Computed values

Within r2SCAN meta-GGA, ScTi5 [P-62m, no. 189] is found to have a ρ_ab (phonon-limited, 300 K) of 55.39 uOhm cm, a phonon resistivity ρ_ph parallel to c at T = 300 K of 69.30 uOhm cm, an electron-phonon interaction constant lambda of 0.452 and an electron mean free path λ (300 K) of 2.865 nm. Within GGA-PBEsol, TiAlC2 [P-6m2, no. 187] is found to have a ρ_ab (phonon-limited, 300 K) of 69.82 uOhm cm, a phonon resistivity ρ_ph parallel to c at T = 300 K of 21.89 uOhm cm, an electron-phonon interaction constant lambda of 0.929 and an electron mean free path λ (300 K) of 2.380 nm. Within GGA-PBEsol, ZrTa2N [P4/nmm, no. 129] is found to have a ρ_ab (phonon-limited, 300 K) of 22.95 uOhm cm, a phonon resistivity ρ_ph parallel to c at T = 300 K of 44.73 uOhm cm, an electron-phonon interaction constant lambda of 0.501 and an electron mean free path λ (300 K) of 4.360 nm. Within r2SCAN meta-GGA, Ti4Pt [R-3m, no. 166] is found to have a ρ_ab (phonon-limited, 300 K) of 51.63 uOhm cm, a phonon resistivity ρ_ph parallel to c at T = 300 K of 81.02 uOhm cm, an electron-phonon interaction constant lambda of 0.668 and an electron mean free path λ (300 K) of 2.160 nm. Within r2SCAN meta-GGA, LuTiAl6 [P4/mmm, no. 123] is found to have a ρ_ab (phonon-limited, 300 K) of 11.65 uOhm cm, a phonon resistivity ρ_ph parallel to c at T = 300 K of 11.11 uOhm cm, an electron-phonon interaction constant lambda of 0.282 and an electron mean free path λ (300 K) of 13.73 nm. TiRhSi [P6_3/mmc, no. 194] was studied in r2SCAN meta-GGA, where its ρ_ab (phonon-limited, 300 K) equals 46.20 uOhm cm, its phonon resistivity ρ_ph parallel to c at T = 300 K equals 14.35 uOhm cm, its electron-phonon interaction constant lambda equals 0.746 and its electron mean free path λ (300 K) equals 3.446 nm. Ta4AlGe [I422, no. 97] was studied in r2SCAN meta-GGA, where its ρ_ab (phonon-limited, 300 K) equals 85.85 uOhm cm, its phonon resistivity ρ_ph parallel to c at T = 300 K equals 30.34 uOhm cm, its electron-phonon interaction constant lambda equals 0.562 and its electron mean free path λ (300 K) equals 3.064 nm. GaBNSb [P3m1, no. 156] (+3.6% (0001) biaxial strain, out-of-plane dimension fixed) was studied in GGA-PBEsol, where its ρ_ab (phonon-limited, 300 K) equals 45.20 uOhm cm, its phonon resistivity ρ_ph parallel to c at T = 300 K equals 119.1 uOhm cm, its electron-phonon interaction constant lambda equals 0.400 and its electron mean free path λ (300 K) equals 7.211 nm. L11 PtPd was studied in r2SCAN meta-GGA, where its ρ_ab (phonon-limited, 300 K) equals 9.437 uOhm cm, its phonon resistivity ρ_ph parallel to c at T = 300 K equals 10.32 uOhm cm, its electron-phonon interaction constant lambda equals 0.452 and its electron mean free path λ (300 K) equals 6.580 nm. Within r2SCAN meta-GGA, TaMoC2 [R3m, no. 160] is found to have a ρ_ab (phonon-limited, 300 K) of 31.12 uOhm cm, a phonon resistivity ρ_ph parallel to c at T = 300 K of 20.11 uOhm cm, an electron-phonon interaction constant lambda of 0.663 and an electron mean free path λ (300 K) of 4.380 nm. MoCu4 [I4/m, no. 87] was studied in r2SCAN meta-GGA, where its ρ_ab (phonon-limited, 300 K) equals 51.26 uOhm cm, its phonon resistivity ρ_ph parallel to c at T = 300 K equals 32.09 uOhm cm, its electron-phonon interaction constant lambda equals 0.327 and its electron mean free path λ (300 K) equals 3.442 nm. Ag3Cu [I4/mmm] (on the lattice of Pd3Cu) was studied in r2SCAN meta-GGA, where its ρ_ab (phonon-limited, 300 K) equals 1.503 uOhm cm, its phonon resistivity ρ_ph parallel to c at T = 300 K equals 1.443 uOhm cm, its electron-phonon interaction constant lambda equals 0.113 and its electron mean free path λ (300 K) equals 54.87 nm. Within r2SCAN meta-GGA, Hf3TaAl2C2 [P3m1, no. 156] is found to have a ρ_ab (phonon-limited, 300 K) of 20.82 uOhm cm, a phonon resistivity ρ_ph parallel to c at T = 300 K of 40.12 uOhm cm, an electron-phonon interaction constant lambda of 0.339 and an electron mean free path λ (300 K) of 8.695 nm. Within r2SCAN meta-GGA, MgNi2In [P6_3/mmc, no. 194] is found to have a ρ_ab (phonon-limited, 300 K) of 12.33 uOhm cm, a phonon resistivity ρ_ph parallel to c at T = 300 K of 10.68 uOhm cm, an electron-phonon interaction constant lambda of 0.347 and an electron mean free path λ (300 K) of 8.994 nm. Zr2Cu4ZnAl [P-3m1, no. 164] (using the Zr2Ni4ZnAl cell parameters) was studied in r2SCAN meta-GGA, where its ρ_ab (phonon-limited, 300 K) equals 24.96 uOhm cm, its phonon resistivity ρ_ph parallel to c at T = 300 K equals 71.32 uOhm cm, its electron-phonon interaction constant lambda equals 0.340 and its electron mean free path λ (300 K) equals 5.395 nm. Within r2SCAN meta-GGA, LaPtGe [P6_3/mmc, no. 194] (remark: doubtful) is found to have a ρ_ab (phonon-limited, 300 K) of 85.96 uOhm cm, a phonon resistivity ρ_ph parallel to c at T = 300 K of 226.1 uOhm cm, an electron-phonon interaction constant lambda of 1.885 and an electron mean free path λ (300 K) of 1.353 nm. Experimentally, LaPtGe (tetragonal LaPtSi-type, ordered ternary variant of alpha-ThSi2, I41md) has an electron–phonon coupling constant of 0.67 (by McMillan's formula, specific heat and Tc). Within GGA-PBEsol, VTaC2 [R-3m, no. 166] is found to have a ρ_ab (phonon-limited, 300 K) of 30.11 uOhm cm, a phonon resistivity ρ_ph parallel to c at T = 300 K of 33.39 uOhm cm, an electron-phonon interaction constant lambda of 0.770 and an electron mean free path λ (300 K) of 3.597 nm. Ti2MoCu [P4/mmm, no. 123] (using the Ti2MoAl cell parameters) was studied in GGA-PBEsol, where its ρ_ab (phonon-limited, 300 K) equals 35.26 uOhm cm, its phonon resistivity ρ_ph parallel to c at T = 300 K equals 30.14 uOhm cm, its electron-phonon interaction constant lambda equals 0.604 and its electron mean free path λ (300 K) equals 3.114 nm. BaRuCuGe2 [I-4m2, no. 119] was studied in r2SCAN meta-GGA, where its ρ_ab (phonon-limited, 300 K) equals 27.58 uOhm cm, its phonon resistivity ρ_ph parallel to c at T = 300 K equals 171.6 uOhm cm, its electron-phonon interaction constant lambda equals 0.362 and its electron mean free path λ (300 K) equals 5.389 nm. Within GGA-PBEsol, Ba2SrCaCu [P4/mmm] (on the lattice of Ba2SrCaAg) is found to have a ρ_ab (phonon-limited, 300 K) of 37.71 uOhm cm, a phonon resistivity ρ_ph parallel to c at T = 300 K of 41.52 uOhm cm, an electron-phonon interaction constant lambda of 0.171 and an electron mean free path λ (300 K) of 10.57 nm. LaCuZn2 [R3m] (on the lattice of LaPtZn2) was studied in GGA-PBEsol, where its ρ_ab (phonon-limited, 300 K) equals 39.50 uOhm cm, its phonon resistivity ρ_ph parallel to c at T = 300 K equals 157.4 uOhm cm, its electron-phonon interaction constant lambda equals 0.893 and its electron mean free path λ (300 K) equals 3.879 nm. Within r2SCAN meta-GGA, Nb5Ta2 [R-3m, no. 166] is found to have a ρ_ab (phonon-limited, 300 K) of 23.09 uOhm cm, a phonon resistivity ρ_ph parallel to c at T = 300 K of 24.36 uOhm cm, an electron-phonon interaction constant lambda of 1.331 and an electron mean free path λ (300 K) of 2.361 nm. Within r2SCAN meta-GGA, HfTiAl6 [P-6m2] is found to have a ρ_ab (phonon-limited, 300 K) of 30.20 uOhm cm, a phonon resistivity ρ_ph parallel to c at T = 300 K of 21.52 uOhm cm, an electron-phonon interaction constant lambda of 0.490 and an electron mean free path λ (300 K) of 5.386 nm. Within r2SCAN meta-GGA, Sr4Ag2N [I4/mmm, no. 139] is found to have a ρ_ab (phonon-limited, 300 K) of 28.08 uOhm cm, a phonon resistivity ρ_ph parallel to c at T = 300 K of 41.13 uOhm cm, an electron-phonon interaction constant lambda of 0.200 and an electron mean free path λ (300 K) of 11.93 nm. TiPd2Zn [I4/mmm] was studied in GGA-PBEsol (remark: doubtful), where its ρ_ab (phonon-limited, 300 K) equals 46.35 uOhm cm, its phonon resistivity ρ_ph parallel to c at T = 300 K equals 39.20 uOhm cm, its electron-phonon interaction constant lambda equals 0.165 and its electron mean free path λ (300 K) equals 14.34 nm. Ca2Cu3Sn [R-3m, no. 166] (using the Ca2Pt3Sn cell parameters) was studied in r2SCAN meta-GGA (remark: doubtful), where its ρ_ab (phonon-limited, 300 K) equals 31.68 uOhm cm, its phonon resistivity ρ_ph parallel to c at T = 300 K equals 21.27 uOhm cm, its electron-phonon interaction constant lambda equals 0.502 and its electron mean free path λ (300 K) equals 6.269 nm. Ru2CuNi [P4mm] was studied in r2SCAN meta-GGA, where its ρ_ab (phonon-limited, 300 K) equals 15.46 uOhm cm, its phonon resistivity ρ_ph parallel to c at T = 300 K equals 21.63 uOhm cm, its electron-phonon interaction constant lambda equals 0.535 and its electron mean free path λ (300 K) equals 4.078 nm. rhombohedral Ni3Se2 [R32, no. 155] was studied in r2SCAN meta-GGA, where its ρ_ab (phonon-limited, 300 K) equals 16.08 uOhm cm, its phonon resistivity ρ_ph parallel to c at T = 300 K equals 18.16 uOhm cm, its electron-phonon interaction constant lambda equals 0.157 and its electron mean free path λ (300 K) equals 11.67 nm. Li2BaMg2Ga2 [R-3m] was studied in r2SCAN meta-GGA, where its ρ_ab (phonon-limited, 300 K) equals 33.55 uOhm cm, its phonon resistivity ρ_ph parallel to c at T = 300 K equals 108.5 uOhm cm, its electron-phonon interaction constant lambda equals 0.608 and its electron mean free path λ (300 K) equals 4.641 nm. Zr3NiAuCuAl3 [P-6] was studied in r2SCAN meta-GGA, where its ρ_ab (phonon-limited, 300 K) equals 139.3 uOhm cm, its phonon resistivity ρ_ph parallel to c at T = 300 K equals 39.28 uOhm cm, its electron-phonon interaction constant lambda equals 0.323 and its electron mean free path λ (300 K) equals 4.652 nm. Within GGA-PBEsol, Hf2CB [I41/amd] (on the lattice of Hf2CN) is found to have a ρ_ab (phonon-limited, 300 K) of 5.062 uOhm cm, a phonon resistivity ρ_ph parallel to c at T = 300 K of 9.388 uOhm cm, an electron-phonon interaction constant lambda of 0.243 and an electron mean free path λ (300 K) of 18.79 nm. Within r2SCAN meta-GGA, Mg3Y3AuSi2 [P-62m] (remark: doubtful) is found to have a ρ_ab (phonon-limited, 300 K) of 122.1 uOhm cm, a phonon resistivity ρ_ph parallel to c at T = 300 K of 26.15 uOhm cm, an electron-phonon interaction constant lambda of 0.173 and an electron mean free path λ (300 K) of 10.99 nm.